Simulation summary

Na5NF2 (P4/mmm), at 12 GPa | PBE+D3(BJ) | volume: 13.1 Å³ per atom
WZrSe4 (P-6m2) | GFN1-xTB (tight binding) | density of states within about 0.2 eV of the Fermi level: 0.204 states/eV per atom | shear modulus (Hill average): 19.82 GPa | Young's modulus (Hill average): 52.53 GPa | elastic constant C11: 128.4 GPa | elastic constant C12: 44.55 GPa | elastic constant C13: 15.57 GPa
Ni3Co2Tb (Cmmm), -2% (100) biaxial strain | PBEsol | volume: 12.7 Å³ per atom
Zr5C2N3 (R-3m) | r²SCAN | lattice constant a: 3.282 Å | lattice constant c: 40.17 Å | density: 6.941 g/cm³ | mean distance to the nearest neighbour: 2.305 Å | shortest distance from C to its first shell of neighbours: 2.306 Å | longest distance from C to its first shell of neighbours: 2.315 Å
VTa3O10 (Pm) | LDA | mean distance from the V site to its 5 nearest neighbours: 1.789 Å
ordered GeS0.25Se0.75 (Pm), uniaxial ε_[100] = +2%, ε⊥ = 0 | PBEsol0 | calculated band gap: 2.11 eV [lab value: GeS0.25Se0.75 (alloy, Pnma): band gap 1.27 eV (nanostructure, diffuse reflectance)]
SnTiPb2O6 (Pmm2) | LAK | calculated band gap: 2.68 eV
ordered MoS0.5Se0.5Te (P3m1), +2% (0001) biaxial strain | PBE0 (remark: doubtful) | calculated smallest direct gap: 0.925 eV
Sb2GaP3 (P-6m2) | MACE-MPA-0 (machine-learned potential) (remark: without LO-TO splitting) | top optical phonon: 208 cm⁻¹
MoSnS4 (P-6m2), uniaxial [0001] strain of +4.5% | LDA (remark: without LO-TO splitting) | top optical phonon: 432 cm⁻¹
B2NP (R3m) | r²SCAN | mean electron mass: 0.40 electron masses
La4N2S3 (Pnnm) | r2SCAN+D3(BJ)-ATM | volume: 23.4 Å³ per atom